GGA-PBEsol run on Ga9SnBi2 (P4/mmm) finished: N(E) within ~0.4 eV of E_F = 0.433 states/eV per atom
vdW-DF2 run on CsOsBr₆ (R3̄m), at 4 GPa finished: magnetization M = 0.4 μB per atom
PBEsol+DMFT run on TiRh3B (Pm-3m) finished: calculated bandgap = 0.0 eV
N12 run on AlIn3N4 (Amm2) finished: cell volume per atom = 15 Å3/atom
MS-PBEl run on Ba₂Pt₃HgSn₄ (P4̄m2) (remark: doubtful) finished: N(E) within ~0.2 eV of E_F = 0.426 states/eV per atom
PET-OMAD-S (machine-learned potential) run on TiSSe (C2), I212121 order finished: cell volume per atom = 26 Å3/atom
GGA-PBEsol run on Ag4InSn2Sb (Pmm2) finished: formation enthalpy = 0.0 eV per atom
SG4 run on Sn₄PbSe₅ (I4/m) finished: cell volume per atom = 27 Å3/atom
GGA-PBEsol run on LaScAl₂O₆ (R32) finished: formation enthalpy = -3.3 eV per atom
MACE-MPA-0 (machine-learned potential) run on CsLuTe₂ (P6₃/mmc) finished: cell volume per atom = 39 Å3/atom
GGA-PBEsol run on Sr₂YBiO₂Te₃ (Cm), -1.2% biaxial strain in the (001) plane finished: cell volume per atom = 26 Å3/atom
r²SCAN run on Cs2La2OSe3 (P3m1) finished: calculated bandgap = 2.0 eV
GGA-PBEsol run on CoIr3 (I4/mmm), on the lattice of CoPt3 finished: nearest-neighbor distance averaged over all atoms = 2.702 Å, average distance from the Ir site to its 12 nearest neighbors = 2.708 Å
HSE06 run on 9R-barium germanate finished: formation enthalpy = -2.2 eV per atom
r2SCAN+D3(BJ)+SOC run on Hg₂Al₃ (P3̄m1) finished: calculated bandgap = 0.0 eV
HSE06 run on arsenopyrite-type iridium pernitride finished: a-axis lattice constant = 4.817 Å, lattice constant b = 4.885 Å, unit-cell parameter c = 4.858 Å, mass density = 13.45 g cm⁻³, nearest-neighbor distance averaged over all atoms = 1.620 Å, conventional unit-cell parameter β = 107.9 degrees
r²SCAN run on CdI2-type tin diselenide (remark: doubtful: it includes the strain energy of another functional's geometry) finished: formation enthalpy = -0.4 eV per atom [lab value: formation enthalpy -124.7 kJ/mol (298 K)]
HSE06 run on PuO (R3̄m) (remark: doubtful: the cells may be in different spin or electronic states, so their differences needn't come from the stated change) finished: magnetization M = 0.0 μB per atom
HISS run on VMo₂Se₂Te₄ (P3m1) finished: calculated bandgap = 0.0 eV
LDA run on C₅H₈NO₃PS (P2₁/c), at 1.5 GPa finished: calculated minimum direct band gap = 2.406 eV
r²SCAN run on Ru3Ga (Fm-3m), on the lattice of Co3Ga finished: nearest-neighbor distance averaged over all atoms = 2.457 Å, average distance from the Ru site to its 8 nearest neighbors = 2.457 Å
PET-OMAD-S (machine-learned potential) run on Hg5SnSe5Te (Pmm2) finished: formation enthalpy = -0.2 eV per atom
HSE06 run on Hf₂CoMg (F4̄3m) finished: N(E) within ~0.2 eV of E_F = 0.260 states/eV per atom, spin polarization ratio near the Fermi energy = 79.58 %, maximum spin magnetic moment on a single atom = 1.737 Bohr magnetons
GGA-PBEsol run on MnPd (P4/mmm), +3% biaxial strain in the (001) plane (remark: not the ground state) finished: a-axis lattice constant = 2.997 Å, mass density = 9.275 g cm⁻³, nearest-neighbor distance averaged over all atoms = 2.660 Å, shortest Pd–neighbor distance in the first coordination shell = 2.660 Å, longest Pd–neighbour distance in the first coordination sphere = 2.997 Å, strain along the (001) plane normal = -5.405 % [lab value: unstrained MnPd (P4/mmm): a = 2.877, c = 3.585 Å (diffraction)]